We ran DFT-r2SCAN on ZrScAg8 in P4/m and found that its crystal density is 9.311 g/cm³, its average nearest-neighbor distance ⟨dNN⟩ is 2.912 Å, its lattice constant a is 6.624 Å, its cell length c is 4.061 Å, its average distance d_avg from Zr to the 12 nearest atoms is 2.937 Å and its average distance d_avg from Sc to the 12 nearest atoms is 2.926 Å. When IrPtNi2Ge2 in P4mm is calculated with DFT (LDA), the DOS within ~0.2 eV of EF is 0.473 states/eV per atom. We ran DFT-HSE06 on BaHf2As2 in I4/mmm and found that its lowest zone-center optical phonon frequency (negative if imaginary) is 63.90 cm^-1. When Al3P2Bi in P-4m2 is calculated with DFT-HSE06, the electron effective mass m* is 0.40 m_0. We ran DFT-r2SCAN on Sn3Ge2Si in Imm2 and found that its cell volume per atom is 28.1 Å^3/atom. We ran DFT-HSE06 on La2Sc3P4As in Imm2 (+1.6% biaxial strain in the (010) plane) and found that its DOS within ~0.2 eV of EF is 0.051 states/eV per atom, its strain-induced change in total energy is 7.191 meV per atom and its average in-plane stress (tensile positive) is 3.050 GPa. We ran PET-OMAD-S (machine-learned potential) on ZrTaSi in I4/mmm and found that its lowest zone-center optical phonon frequency (negative if imaginary) is 135.6 cm^-1. We ran PET-MAD-S 1.6+D3(BJ) (machine-learned potential) on KAg2RhF6 in R-3 and found that its cell volume per atom is 15.2 Å^3/atom. We ran DFT-PBEsol on MoNi4 in R-3m (remark: doubtful) and found that its DOS within ~0.2 eV of EF is 1.596 states/eV per atom. We ran DFT-PBEsol on LiHfIrSi in F-43m and found that its directional harmonic mean hole mass ⟨1/mh*⟩⁻¹ is 0.676 m_0, its Hill-averaged shear modulus GH is 83.81 GPa, its isotropic Young's modulus in the Voigt–Reuss–Hill (VRH) scheme is 217.3 GPa, its C11 is 249.6 GPa and its C12 is 142.0 GPa. We ran mBJ on LiScAuTl in F-43m (remark: doubtful: the gap is so narrow that the bands may be inverted) and found that its directional harmonic mean hole mass ⟨1/mh*⟩⁻¹ is 0.389 m_0. When Cs2ZnSnTe4 in I-42m is calculated with DFT-PBEsol (remark: without LO-TO splitting), the highest phonon wavenumber at q = 0 (without LO–TO splitting) is 196 cm^-1. When Mg3Au2In in P4/mmm is calculated with r²SCAN+SOC, the ΔEf is -0.47 eV atom⁻¹. We ran DFT-PBEsol on LaInAlGe2 in P3m1 (remark: without LO-TO splitting) and found that its highest phonon wavenumber at q = 0 (without LO–TO splitting) is 237 cm^-1. We ran DFT-PBEsol on TaRu3Si2 in P4/mmm and found that its bulk modulus K is 277 GPa. When Sr2Y3ScO8 in Pmn21 is calculated with DFT-PBEsol, the average ε∞ is 4.332 and the polarization-averaged long-wavelength refractive index is 2.081. When In3Bi2 in P-3m1 (on the lattice of In3Sb2) is calculated with DFT-PBEsol, the lowest zone-center optical phonon frequency (negative if imaginary) is 46.83 cm^-1. We ran DFT-r2SCAN on ZrPdNiAl in F-43m and found that its crystal density is 7.635 g/cm³, its average nearest-neighbor distance ⟨dNN⟩ is 2.715 Å, its lattice constant a is 6.270 Å and its average of the 8 shortest interatomic distances from the Al site is 2.715 Å. When SmIrPt in Imma is calculated with DFT-HSE06, the net spin moment is 1.75 μB/atom. When Ti2AlCu in P4/mmm (on the lattice of Ti2AlAg) is calculated with DFT-r2SCAN, the lowest zone-center optical phonon frequency (negative if imaginary) is 143.0 cm^-1. When Rh2CuSi in Immm is calculated with DFT-PBEsol, the cell volume per atom is 12.3 Å^3/atom. We ran PET-MAD-S 1.6 (machine-learned potential) on CaMo2O5 in P21/m (+3% biaxial strain in the (100) plane, other dimensions held) (remark: without LO-TO splitting) and found that its highest phonon wavenumber at q = 0 (without LO–TO splitting) is 803 cm^-1. When TiTaMnNi in F-43m (-0.5% biaxial strain in the (001) plane) is calculated with DFT-r2SCAN, the crystal density is 10.43 g/cm³, the average nearest-neighbor distance ⟨dNN⟩ is 2.606 Å, the minimum first-shell distance around Ti is 2.606 Å, the longest Ti bond length in the first coordination shell is 2.606 Å and the strain perpendicular to the (001) plane is 0.605 %. When Te2O3F2 in P-1 is calculated with r²SCAN+D3(BJ) (remark: doubtful), the lattice constant a is 5.108 Å. Measurements on it find a = 5.153, b = 6.257, c = 6.888 Å (single crystal, single-crystal X-ray diffraction, on the paper's own axes). When RhPdZnAl in P4mm (at 6 GPa) is calculated with DFT-r2SCAN, the cell volume per atom is 13.2 Å^3/atom. When CdHg2Be2Te5 in R3m is calculated with r²SCAN+SOC, the computed minimum direct energy gap is 0.241 eV. When AuCd5 in P-62m is calculated with DFT-r2SCAN, the product of resistivity and electron mean free path along the c direction is 12.42 10⁻¹⁶ Ω m². When PtAl in P4/nmm is calculated with HISS, the computed band gap Eg is 0.00 eV. In experiments on PtAl (cubic chiral B20 (FeSi type), P213), the band gap is 0 eV (metallic, no gap). We ran r²SCAN+D3(BJ)-ATM on Zr8LiPdAg2 in I4/mmm (+3% shear strain between [100] and [001]) and found that its DOS within ~0.4 eV of EF is 0.670 states/eV per atom, its strain-induced change in total energy is 3.492 meV per atom and its shear component of the stress tensor is 1.839 GPa. We ran DFT-HSE06 on Mo2Sn3Pb in Fmm2 and found that its computed band gap Eg is 0.00 eV. We ran DFT (LDA) on AlBiSe in P21/m (+2.4% uniaxial strain along [010], other dimensions held) and found that its strain-induced change in total energy is 3.564 meV per atom and its uniaxial stress σ (positive in tension) is 1.685 GPa. We ran DFT-r2SCAN on ordered Ta0.5Nb0.5As0.5P0.5 in Pc (+0.5% biaxial strain in the (010) plane) and found that its lowest zone-center optical phonon frequency (negative if imaginary) is 118.0 cm^-1.